NaFeF3 (Pnma): theory against experiment

Curie-Weiss temperature. Calculations give -100 K with r2SCAN+U. Measurements give -124 K (from the magnetic susceptibility, on a powder).

Néel temperature. Calculations give 70 K with r2SCAN+U. Experiment gives 90 K (orthorhombic perovskite, onset of long-range order, weak ferromagnetism, magnetic susceptibility).